Calculated properties

The (11-20) surface of LaYO3 [P3m1] (7.6 Å film) was studied in PBE0@PBE, where its VBM depth below vacuum equals 5.74 eV.

A (11-20) film of InGaPAs (about 8 Å thick (on the ordered crystal's own axes)) was studied in DFT-PBE, where its CBM depth below vacuum equals 3.74 eV.

Within DFT (r2SCAN), the (110) surface plane of L10 PdAu (12.0 Å thick layer) (remark: doubtful: it includes the strain energy of another functional's geometry) is found to have a surface formation energy of 1.40 J m-2.

FeCo8S8 [Fm-3m, no. 225] was studied in DFT (r2SCAN), where its average DOS within approximately ±0.4 eV of the Fermi level equals 0.413 states/eV per atom.

Si substituting for C in Y2CH2 [P-3m1] (1 in 6) was studied in DFT-PBE (remark: doubtful: it includes the strain energy of another functional's geometry), where its substitution energy equals 0.77 eV.

The (11-20) surface plane of ordered PbS0.6Te0.4 [R-3m, no. 166] (4.3 Å thick layer) was studied in PET-MAD-S 1.6 (machine-learned potential), where its surface formation energy equals 0.20 J m-2.

The (11-20) surface plane of CuPt-ordered In0.5Al0.5P [R3m, no. 160] (6.0 Å thick layer) was studied in HSE03, where its VBM depth below vacuum equals 5.79 eV.

GeSi2 [P3m1] was studied in PET-OMat-S (machine-learned potential), where its V/N equals 21.4 Å³ per atom.

Within SevenNet-l3i5+D3(BJ) (machine-learned potential), LuNbS6 [Pm, no. 6] is found to have a frequency of the lowest Γ-point optical mode (negative values denote imaginary frequencies) of 56.94 1/cm.

Within DFT-PBE, the (100) surface plane of ordered Ga0.4Al0.6Sb [C2, no. 5] (9.7 Å thick layer) is found to have a CBM depth below vacuum of 4.04 eV.

The V_{Ca}^× defect (11-fold site) in Ca3SiO [Imma, no. 74] (supercell size: 30 atoms) was studied in DFT-PBEsol, where its calculated E_LUMO − E_HOMO equals 0.000 eV.

Within DFT-PBE, PdPt3GeSi3 [Pm, no. 6] is found to have an excess enthalpy over a mechanical mixture of Pm Pt4GeSi3 and Pm Pd4GeSi3 of -3.006 meV per atom.

A neutral O interstitial in Zr4Ru2N [Fd-3m] (28-atom cell, from the pure elements) was studied in DFT-PBEsol, where its energy of formation equals -4.75 eV.

A two-dimensional crystal of ordered GeS0.5Se0.5 [Pmc2_1, no. 26] (1 ML) was studied in rev-vdW-DF2, where its mean nearest-neighbor separation equals 2.471 Å, its distance between the outermost atomic planes equals 2.651 Å, its length of lattice vector a equals 3.842 Å and its b lattice parameter equals 8.476 Å.

Within PBE0@PBE, the Te_{i}^× defect in GeBi4Te7 [P-3m1, no. 164] (supercell size: 36 atoms) is found to have a calculated largest energy gap near the Fermi level of 1.227 eV and a calculated E_LUMO − E_HOMO of 1.227 eV. Measurements on undoped GeBi4Te7 (P-3m1) find a band gap of 0.21 eV (powder, temperature dependence of resistivity in the intrinsic region).

stannite-type Cu2ZnSnS4 was studied in DFT-PBEsol, where its length of lattice vector a equals 5.375 Å and its lattice parameter c equals 10.77 Å. In experiments on Cu2ZnSnS4 (I-42m), a = 5.427, c = 10.848 Å (kesterite, powder, X-ray diffraction).